TaSe2 (P63/mmc): theory against experiment

Plasma energy
- calculated, r²SCAN: 4.028 eV
- calculated, PBE+D3(BJ): 2.828 eV
- calculated, PBEsol: 4.176 eV
- measured: 0.746 eV (along c, from the spectral weight below 2,000 cm⁻¹, by infrared reflectivity, on a single crystal)

Band gap
- calculated, vdW-DF-cx: 0.00 eV
- calculated, optB88-vdW: 0.00 eV
- calculated, rev-vdW-DF2: 0.00 eV
- calculated, PBEsol: 0.00 eV
- calculated, r²SCAN: 0.00 eV
- calculated, PBE+D3(BJ): 0.00 eV
- calculated, PBE: 0.00 eV
- calculated, LDA+SOC: 0.00 eV
- calculated, vdW-DF-C09: 0.00 eV
- calculated, LDA: 0.00 eV
- calculated, r2SCAN+SOC: 0.00 eV
- calculated, LDA (VWN): 0.00 eV
- calculated, r2SCAN+D3(BJ)-ATM+SOC: 0.00 eV
- calculated, HSE06: 0.00 eV
- measured: 0 eV (a metal, no gap)

Lattice constant a
- calculated, PBE+D3(BJ): 3.423 Å
- calculated, r²SCAN: 3.508 Å
- measured: 3.437 Å (2H)
- measured: 3.436 Å (powder XRD)
- measured: 3.43 Å (powder X-ray diffraction)

Density
- calculated, vdW-DF-cx: 8.84 g/cm³
- calculated, r²SCAN: 7.312 g/cm³
- calculated, PBE+D3(BJ): 8.736 g/cm³
- calculated, PBE: 7.53 g/cm³
- measured: 8.669 g/cm³ (2H)
- measured: 8.66 g/cm³ (2H)

Lattice constant c
- calculated, r²SCAN: 14.45 Å
- calculated, PBE+D3(BJ): 12.68 Å
- measured: 12.8 Å (powder XRD)
- measured: 12.692 Å (2H)

Volume
- calculated, r2SCAN+D3(BJ): 22.26 Å³/atom
- calculated, PET-OMAD-S (machine-learned potential): 24.43 Å³/atom
- calculated, HSE06: 26.32 Å³/atom
- calculated, r²SCAN: 25.65 Å³/atom
- calculated, vdW-DF-cx: 21.21 Å³/atom
- calculated, PBE+D3(BJ): 21.47 Å³/atom
- calculated, LDA: 20.87 Å³/atom
- calculated, PBEsol: 23.88 Å³/atom
- calculated, PBE: 24.9 Å³/atom
- calculated, vdW-DF-C09: 21.84 Å³/atom
- calculated, optB86b-vdW: 21.82 Å³/atom
- calculated, optB88-vdW: 23.02 Å³/atom
- calculated, r2SCAN+rVV10: 22.39 Å³/atom
- calculated, r2SCAN+SOC: 25.65 Å³/atom
- measured: 21.58 Å³/atom (diffraction)